Computed values

Crystal & Space group & Case & Functional & Theoretical band-gap energy [eV] & experiment \\
\hline
Ga2B2O5 & C2/c, no. 15 & - & HSE & 5.21 & - \\
cubic silver molybdate & - & - & r2SCAN+U & 2.40 & optical gap = 3.38 eV (the highest of five samples, the lowest being 3.30 eV, at an unstated temperature, by diffuse reflectance, on a powder) \\
majindeite (Mg2Mo3O8) & - & start: r²SCAN & GW (G₀W₀@r2SCAN) & 3.20 & - \\
Na2ZnNiO4 & P2/c, no. 13 & - & r2SCANh & 2.14 & - \\
RbSn30MoSe32 & P1 & - & r2SCAN+rVV10 & 0.84 & - \\
hexagonal gallium(II) sulfide & - & - & G0W0 with spin-orbit coupling & 2.71 & band gap = 2.58 eV (2H beta layered hexagonal, 300 K, optical absorption) \\
lutetium tritelluride & P21, no. 4 & - & r2SCAN+D4 & 0.00 & - \\
ZrAl4C4 & P-3m1, no. 164 & - & HSE & 0.00 & - \\